{"compound": "GaAl2Li3O6", "space_group": "C2/m, No. 12", "system": "(010) facet, film 4.3 angstroms in thickness", "method": "DFT-PBEsol", "IP [eV]": 5.5}
{"compound": "ST12 C", "expt.": "C (diamond, Fd-3m): band gap = 5.47 eV (300 K)", "method": "DFT (r2SCAN)", "calculated electronic band gap [eV]": 5.3}
{"compound": "GaAlAs2", "space_group": "P1", "system": "neutral Al vacancy (site 2 of 3), 24-atom cell", "method": "DFT-PBE", "remark": "doubtful", "total magnetic moment per cell [Bohr magnetons]": 0.004, "maximum local spin moment [Bohr magnetons]": 0.001}
{"compound": "Al2InPAs2", "space_group": "I-4m2, No. 119", "method": "DFT-PBEsol", "vt (polycrystal) [km/s]": 2.954, "elastic Debye temperature θD [K]": 341.8}
{"compound": "WTi", "space_group": "Cmmm, No. 65", "system": "(010) facet, film 6.8 angstroms in thickness", "method": "DFT-PBEsol", "mean distance to the closest neighbouring atom [angstrom]": 2.676, "separation of the film's two opposite outermost atomic planes [angstrom]": 4.546, "minimum interatomic distance [angstrom]": 2.636}
{"compound": "Ti2SiGe", "space_group": "Pmmm", "system": "neutral Ti-on-Si antisite, under -1.2% of biaxial strain in the (100) plane (on the ordered crystal's own axes), 32-atom cell", "method": "DFT-PBE", "D(E) averaged from about 0.4 eV below to about 0.4 eV above EF [states/eV per atom]": 0.752}
{"compound": "Ga5In2As7", "space_group": "P1, No. 1", "system": "neutral In-on-As antisite defect (site 2 of 7), supercell size: 28 atoms, reference: pure elements", "method": "PBEsol+D3(BJ)", "remark": "doubtful: it includes the strain energy of another functional's geometry", "formation energy [eV]": 2.0}
{"compound": "NbSnS4", "space_group": "P2/m", "method": "PBE+D3(BJ)", "calculated electronic band gap [eV]": 0.0}
{"compound": "TaNbC2", "space_group": "P-6m2", "system": "(11-20) surface, 7.3 Å film", "method": "RPBE", "D(E) averaged from about 0.2 eV below to about 0.2 eV above EF [states/eV per atom]": 0.513}
{"compound": "Zr3CN", "space_group": "R-3, No. 148", "system": "(0001) facet, film 5.3 angstroms in thickness", "method": "DFT-PBE", "D(E) averaged from about 0.2 eV below to about 0.2 eV above EF [states/eV per atom]": 0.760}
{"compound": "ilmenite CdSnO3", "space_group": "R-3", "system": "(0001) surface, 20.0 Å film", "method": "DFT-PBE", "IP [eV]": 6.3}
{"compound": "MoWN2", "space_group": "P63/mmc, No. 194", "system": "neutral Mo-on-W antisite defect, +0.75% biaxial epitaxial strain on (0001) (ordered-phase indexing), 32-atom simulation cell", "method": "optB88-vdW", "D(E) averaged from about 0.4 eV below to about 0.4 eV above EF [states/eV per atom]": 0.435}
{"compound": "cubic RuCaO3", "method": "DFT-PBE", "unit-cell parameter a [angstrom]": 3.917, "mass density [g/cm3]": 5.228, "mean distance to the closest neighbouring atom [angstrom]": 2.120, "mean bond length at the Ca site for 12-fold coordination [angstrom]": 2.769}
{"compound": "InSc3YN5", "space_group": "R3m, No. 160", "method": "DFT (r2SCAN)", "calculated largest Eg near the Fermi energy [eV]": 0.918, "calculated energy separation between the highest filled and lowest empty states [eV]": 0.918}
{"compound": "ZnKP", "space_group": "P63/mmc, No. 194", "system": "In-for-Zn substitution, (0001)-oriented, in-plane biaxial strain of -1%, 1 of 8 sites doped", "method": "DFT (r2SCAN)", "remark": "doubtful: the moment doesn't fit the electron count, so bands are partly filled on this k-mesh", "total magnetic moment per cell [Bohr magnetons]": 0.891, "maximum local spin moment [Bohr magnetons]": 0.099}
{"compound": "AuBr", "space_group": "P42/ncm", "system": "Zn substituting for Au, 1 in 16", "method": "PBE+D3(BJ)", "calculated largest Eg near the Fermi energy [eV]": 0.646, "calculated energy separation between the highest filled and lowest empty states [eV]": 0.000}
{"compound": "Sn2CdZnO6", "space_group": "R3, No. 146", "method": "MACE-MPA-0 (machine-learned potential)", "vt (polycrystal) [km/s]": 2.302, "elastic Debye temperature θD [K]": 331.7}
{"compound": "WNbSe2Te2", "space_group": "P-6m2, No. 187", "method": "rev-vdW-DF2", "remark": "doubtful", "D(E) averaged from about 0.4 eV below to about 0.4 eV above EF [states/eV per atom]": 0.498}
{"compound": "Nb3Ta3C5N", "space_group": "Pm, No. 6", "method": "DFT-PBE", "remark": "doubtful: the cells may differ in a second way, such as a distortion that only some of them made, so their differences needn't come from the stated change", "D(E) averaged from about 0.4 eV below to about 0.4 eV above EF [states/eV per atom]": 0.405, "energy relative to the composition-weighted average of TaNbN2 and TaNbC2 in their Pm forms [meV per atom]": -15.31}
{"compound": "As2Sb2SeS2Te3", "space_group": "P-1", "method": "PET-OMat-S+D3(BJ) (machine-learned potential)", "formation enthalpy [eV atom⁻¹]": -0.1}
{"compound": "Sn3Si4Ge", "space_group": "R3, No. 146", "method": "SevenNet-0 (machine-learned potential)", "formation enthalpy [eV atom⁻¹]": 0.3}
{"compound": "Al9Sr2Ba3", "space_group": "R3m, No. 160", "method": "DFT-PBEsol", "D(E) averaged from about 0.4 eV below to about 0.4 eV above EF [states/eV per atom]": 0.475}
{"compound": "tungstenite (WS2)", "space_group": "P63/mmc, No. 194", "system": "isolated sheet, 1 ML", "expt.": "WS2 (R3m): ionisation energy = 5.74 eV (film, 1 layer)", "method": "DFT-PBE", "IP [eV]": 5.7}
{"compound": "ZnMgO2", "space_group": "P3m1, No. 156", "system": "(11-20) facet, film 9.8 angstroms in thickness", "expt.": "ZnMgO2 (alloy, P63mc): band gap = 4.5 eV (film)", "method": "DFT (LDA)", "calculated Eg^dir [eV]": 1.969}
{"compound": "Mo2W3", "space_group": "I4/mmm, No. 139", "system": "Ta-for-Mo substitution, on 1 of 10 sublattice sites", "method": "DFT-PBE", "D(E) averaged from about 0.4 eV below to about 0.4 eV above EF [states/eV per atom]": 0.481}
{"compound": "InP", "system": "(110) surface slab, roughly 8 Å in thickness, outermost P sites occupied by Bi", "method": "PW91", "IP [eV]": 3.6}
{"compound": "GaLiSe2", "space_group": "R3m, No. 160", "system": "neutral Ga vacancy defect, 28-atom host supercell", "method": "DFT-PBE", "total magnetic moment per cell [Bohr magnetons]": 2.999}
{"compound": "SiGe", "space_group": "Cm", "system": "In substituting for Si (site 4 of 5), 1 in 15", "method": "rev-vdW-DF2", "calculated energy separation between the highest filled and lowest empty states [eV]": 0.000}
{"compound": "ZrTi4N5", "space_group": "C2/m", "system": "neutral Ti vacancy (site 1 of 2), 30-atom cell, from the pure elements", "method": "DFT-PBEsol", "formation energy [eV]": 3.4}
{"compound": "NbSe2", "space_group": "P63/mmc, No. 194", "system": "isolated sheet, 1 ML", "method": "r2SCAN+rVV10", "D(E) averaged from about 0.2 eV below to about 0.2 eV above EF [states/eV per atom]": 0.886}
{"compound": "LuH2", "space_group": "I4/mmm, No. 139", "system": "with -2% equibiaxial strain applied parallel to (001)", "method": "LAK", "D(E) averaged from about 0.4 eV below to about 0.4 eV above EF [states/eV per atom]": 0.171}
{"compound": "GaInPSb", "space_group": "R3m, No. 160", "system": "Cd-for-Ga substitution, 25% Cd-doped", "method": "PW91", "D(E) averaged from about 0.4 eV below to about 0.4 eV above EF [states/eV per atom]": 0.164}